r2SCAN run on Mg5PdAl [P4/mmm] finished: volume = 20 Å³ per atom
LDA run on TaAuCu [P-6m2] finished: volume = 15 Å³ per atom
PBEsol run on Ti3GaC [Pm-3m] finished: volume = 14 Å³ per atom
PBEsol run on Li3AlP2 [Ibam] finished: volume = 16 Å³ per atom
HSE06 run on sodium carbonate [P6_3/mcm] finished: volume = 11 Å³ per atom; vs experimental value: Na2CO3 (C2/m): volume 11.56 Å³/atom (295 K, diffraction)
PET-OMAD-S (machine-learned potential) run on thiogallate-type cadmium thioaluminate finished: volume = 22 Å³ per atom; vs experimental value: volume 22.82 Å³/atom (diffraction)
PBEsol run on CaLaAuZn [F-43m] finished: volume = 24 Å³ per atom
HSE06 run on dihafnium sulfide [P6_3/mmc], under biaxial strain of -2.4% in the (10-10) plane finished: volume = 19 Å³ per atom
B1WC run on Sn2Bi2Te5 [Cm] finished: volume = 34 Å³ per atom
rVV10 run on Pb2ZnO2Cl2 [C2/m] finished: volume = 21 Å³ per atom
r2SCAN run on Ba2Te2SeS [P1], +1.2% biaxial strain in the (001) plane finished: volume = 37 Å³ per atom
WC run on NaAuHPS4 [P1] finished: volume = 23 Å³ per atom
BEEF-vdW run on Hf3NbC2N2 [Pmm2] finished: volume = 12 Å³ per atom
r2SCAN run on Li2HgGeS2Te2 [Fmm2] finished: volume = 26 Å³ per atom
HSE12s run on Zr3Cu2 [I4/mmm] finished: volume = 19 Å³ per atom
r2SCAN run on NbW2CN2 [Amm2] finished: volume = 11 Å³ per atom
PET-OMat-S (machine-learned potential) run on Ru2IrNi2Al5 [P4mm], +3% uniaxial strain along [100] finished: volume = 13 Å³ per atom
MACE-MPA-0 (machine-learned potential) run on Zr3ZnN [Pm-3m] finished: volume = 17 Å³ per atom
MACE-MPA-0 (machine-learned potential) run on HfTi2SiO8 [Cmm2], under 6 GPa finished: volume = 10 Å³ per atom
r2SCAN+D3(BJ) run on TaPtSe3Te [Cm] finished: volume = 24 Å³ per atom
PET-MAD-S 1.6 (machine-learned potential) run on CdIn2PbCl6 [R3] finished: volume = 31 Å³ per atom
PBEsol run on Hf3TiCN3 [P4mm] finished: volume = 11 Å³ per atom
LDA run on ZnAgIn2Al6 [Amm2] finished: volume = 19 Å³ per atom
HISS run on Ra4S3O [C2/m] finished: volume = 32 Å³ per atom
SevenNet-0 (machine-learned potential) run on Ta2HfB6 [P6/mmm] finished: volume = 9 Å³ per atom
TM run on MgIrP [P-6m2] finished: volume = 16 Å³ per atom
LDA+U run on ordered Mg0.5Cd0.5S [I-42d] finished: volume = 23 Å³ per atom
r2SCAN run on CaRu2SiP [I4mm] finished: volume = 16 Å³ per atom
PET-MAD-S 1.6+D3(BJ) (machine-learned potential) run on 1T-hafnium disulfide [P-3m1], uniaxial [1-100] strain of +3.6% finished: volume = 23 Å³ per atom
PBEsol run on Ta2Ru3IrAl2 [P4mm] finished: volume = 14 Å³ per atom
r2SCAN run on Mo6B3C [Amm2] finished: volume = 11 Å³ per atom
r2SCAN run on Sc6TeS12 [R-3] finished: volume = 21 Å³ per atom